cubic Th (space group Fm-3m)
functional: DFT-r2SCAN
volume: 32.0 Å³ per atom
experiment: volume = 32.86 Å³/atom (diffraction)

monoclinic Zn2P2O7 (space group C2/c), carriers: electrons
functional: HSE06 with spin-orbit coupling where it matters, at 300 K
density-of-states mass of the electrons in HSE06: 0.45 mₑ

Mn(SCN)2 (space group C2/m)
functional: r2SCAN+rVV10
computed band gap: 2.19 eV
experiment: band gap = 4.2 eV (powder, diffuse reflectance)

triclinic Ca7Mn8BTe8O48 (space group P1)
functional: r2SCAN+U
remark: the magnetic order is undecided
magnetic moment: 0.01 μB per atom

KRh2GeAs (space group Cmcm)
functional: DFT-r2SCAN
formation energy: -0.62 eV per atom

monoclinic MgBeAsN3 (space group Cc)
functional: DFT-HSE06
formation energy: -0.55 eV per atom

enargite-type Cu3SbS4
functional: DFT-r2SCAN
volume: 19.4 Å³ per atom
experiment: Cu3SbS4 (I-42m): volume = 19.55 Å³/atom (diffraction)

Gd3H2C3O11 (space group P3)
functional: DFT-HSE06
formation energy: -2.25 eV per atom

ScZr3Fe2Al6 (space group R3m), (01-12) surface
functional: DFT-r2SCAN
surface energy: 1.71 J/m²

hexagonal Hf5GaGe3(10-10) surface (space group P63/mcm)
functional: DFT-r2SCAN
work function: 4.41 eV

tetragonal CaYSc2SiAs (space group P4/nmm)
functional: DFT-r2SCAN
shear modulus: 46 GPa
Young's modulus: 114 GPa

tetragonal Ca4LaO4N (space group I4/m)
functional: DFT-HSE06
magnetic moment: 0.00 μB per atom

rhombohedral ordered Sr0.5Ca0.5Te (space group R-3m)
functional: r2SCAN+rVV10
formation energy: -1.98 eV per atom

HfNi4Zn (space group F-43m)
functional: DFT-r2SCAN
formation energy: -0.40 eV per atom

hexagonal Hf3Ti5Al (space group P-62c)
functional: DFT-r2SCAN
largest atomic moment: 0.71 μB
magnetisation: 0.09 T
size of the spin polarisation at Fermi level: 8 %

orthorhombic LiBiS2 (space group Cmme)
functional: r2SCAN+rVV10
formation energy: -0.87 eV per atom

orthorhombic Cu3SbS3 (space group P212121)
functional: DFT-r2SCAN
formation energy: -0.28 eV per atom
experiment: Cu3SbS3 (phase not stated): formation enthalpy = -189.3 kJ/mol (298 K, EMF)

triclinic Ca4ReN4 (space group P-1)
functional: DFT-r2SCAN
formation energy: -0.93 eV per atom

hexagonal Y5Pd3(10-12) surface (space group P63/mcm)
functional: DFT-r2SCAN
work function: 3.17 eV

tetragonal Co3Au2Al4 (space group I4/mmm)
functional: DFT-r2SCAN
shear modulus: 64 GPa
Young's modulus: 169 GPa

trigonal Ti5Ir4 (space group P-3m1)
functional: DFT-r2SCAN
remark: the magnetic order is undecided
magnetic moment: 0.08 μB per atom

ZnSnSb2 (space group I-42d), (110) surface
functional: RPBE
remark: on (110), C next to Sn, O to Sb and Zn
transition-state energy for splitting CO2 in RPBE: 1.82 eV

orthorhombic CsSnCl3 (space group Pnma)
functional: HSE06 with spin-orbit coupling
computed band gap: 1.23 eV
experiment: CsSnCl3 (cubic perovskite, Pm-3m): band gap = 2.83 eV (powder, 300 K, UV-visible diffuse reflectance)

Pd2Pt2Cu (space group R-3m)
functional: DFT-r2SCAN
magnetic moment: 0.00 μB per atom

MnTa3N4 (space group Cmcm)
functional: r2SCAN+rVV10
formation energy: -1.20 eV per atom

triclinic LaNiO2(O2) (space group P-1)
functional: r2SCAN+U
formation energy: -1.93 eV per atom

tetragonal GeS2 (space group I-42d), Mn_Ge
functional: r2SCAN, against HSE06's band edges
defect's donor level, below the conduction-band bottom: 2.95 eV
depth of Mn's deepest level: 1.41 eV
defect's acceptor level, above the valence-band top: 1.41 eV

rhombohedral Mg24Pt16Zn9 (space group R3m)
functional: DFT-PBEsol
shear modulus: 37 GPa
Young's modulus: 99 GPa

triclinic Te3SO12 (space group P-1)
functional: DFT-HSE06
computed band gap: 2.09 eV

orthorhombic NbRuSi2 (space group Pnnm)
functional: DFT-r2SCAN
bulk modulus: 215 GPa

NaZn3GaSe5 (space group P213)
functional: r2SCAN+rVV10
bulk modulus: 48 GPa

tetragonal ErPt5Ga2(114) surface (space group I4/mmm)
functional: RPBE
adsorption energy of O by RPBE: 0.46 eV
adsorption energy of CO by RPBE: -1.44 eV
adsorption energy of O less that of CO by RPBE: 1.90 eV